DFT results

We ran PBEsol on an isolated sheet of Bi2S3 and found that its electron affinity is 5.5 eV.
When a neutral oxygen interstitial defect in 2H-AlP (48-atom supercell) is calculated with PBEsol, the largest displacement of a host atom is 0.430 Å.
We ran PBEsol on Cu2GaAlO4 (space group Pnnm) and found that its wavenumber of the lowest-lying optical phonon at the Brillouin zone centre (negative if imaginary) is 61.86 cm-1, its orientationally averaged electronic relative permittivity εr,∞ is 5.773 and its zero-frequency electronic refractive index (directional average) is 2.403.
We ran PBE on the (1 1 1) surface plane of L12 PtNi3 (t_film = 8.4 Å) and found that its work function φ is 5.2 eV.
When a neutral N vacancy (site 2 of 2) in β-Si3N4 (space group P63/m) (28-atom cell) is calculated with PBE, the total magnetization of the cell is 1 μB and the largest atomic spin magnetic moment is 0.051 μB.
We ran PBEsol on Cd2MgZnSe4 (space group #6) and found that its mean atomic volume is 26 Å³ per atom.
We ran WC on the (100) surface of Cd2SeTe (space group P4/nmm) (4.2 Å film) and found that its electron affinity is 4.0 eV.
We ran PBE+D3(BJ) on a sheet of TaSn2S3Se3 (space group Cm) (1 layer) and found that its mean density of states in a window of roughly ±0.2 eV centred on EF is 0.196 states/eV per atom.
We ran PBE on an isolated sheet of WMoSe2STe (remark: doubtful) and found that its electron affinity is 4.2 eV.
We ran SCAN on InAu2Bi (space group P-6m2) and found that its mean density of states in a window of roughly ±0.4 eV centred on EF is 0.353 states/eV per atom.
We ran PBE on TaW2N3 (space group #190) and found that its mean density of states in a window of roughly ±0.4 eV centred on EF is 0.459 states/eV per atom.
In the lab, GaS (beta-GaS, hexagonal layered, P63/mmc) shows a band gap of 2.44 eV (few layers, 10.3 nm, spectroscopic imaging ellipsometry). When an isolated sheet of hexagonal GaS (4-layer slab) is calculated with PBE, the calculated bandgap energy is 1.8 eV.
We ran PW91 on the (0 0 1) surface plane of rock-salt TiC (t_film = 17.2 Å) and found that its mean density of states in a window of roughly ±0.2 eV centred on EF is 0.125 states/eV per atom.
When BaPbNb2O6 (space group P4/mmm) is calculated with r2SCAN, the mean density of states in a window of roughly ±0.4 eV centred on EF is 0.301 states/eV per atom.
We ran PBEsol on CoNi2Si6 (space group #139) and found that its mean density of states in a window of roughly ±0.2 eV centred on EF is 0.169 states/eV per atom.
When a neutral S vacancy (site 3 of 5) in TaSn4S10 (space group P-3m1) (45-atom cell) is calculated with rVV10, the mean density of states in a window of roughly ±0.4 eV centred on EF is 0.274 states/eV per atom.
When the (11-20) surface plane of CoAg (space group #187) (t_film = 5.4 Å) is calculated with PBE, the surface energy is 1.0 J/m^2.
When a substitutional boron impurity at the nitrogen site in Ti2HfCN2 (space group #139) (site fraction 1/10) is calculated with PBEsol, the mean density of states in a window of roughly ±0.4 eV centred on EF is 0.323 states/eV per atom.
When Au2As2P (space group #12) is calculated with SCAN (remark: doubtful: it includes the strain energy of another functional's geometry), the ΔEf is -0.1 eV per atom.
When InGa2Sn3 (space group #119) is calculated with PBE (remark: doubtful: the cell and its end members may not have kept one structure), the ΔE_mix vs. I-4m2 GaSn and I-4m2 InSn is 12.8 meV/atom.
We ran r²SCAN+D3(BJ)-ATM on the (0 0 1) surface plane of trirutile Li2TiF6 (t_film = 13.6 Å) and found that its electron affinity is 3.7 eV.
We ran PBEsol on Si substituting for P (site 2 of 2) in Ga3P2As (space group P3m1) (1 in 8) and found that its unit-cell edge length a is 3.897 Å, its unit-cell edge length c is 9.598 Å, its ⟨d⟩ from the doped site to its 4 NNs is 2.375 Å and its lattice volume change on a per-atom basis is 0.645 %.
We ran PBEsol on a substitutional manganese impurity at the copper site (next to 2 Al, 4 Co and 8 Cu) in CoCu2Al (space group #99) (site fraction 1/16) and found that its mean density of states in a window of roughly ±0.4 eV centred on EF is 0.569 states/eV per atom, its spin polarization ratio near the Fermi energy is -1.52 %, its total magnetization of the cell is 5.932 μB and its largest atomic spin magnetic moment is 3.131 μB.
We ran PBE on the (010) surface of YInScAlN4 (space group Cm) (5.3 Å film) and found that its mean nearest-neighbor separation is 1.981 Å, its film thickness (nucleus to nucleus) is 3.759 Å and its separation of the closest pair of atoms is 1.835 Å.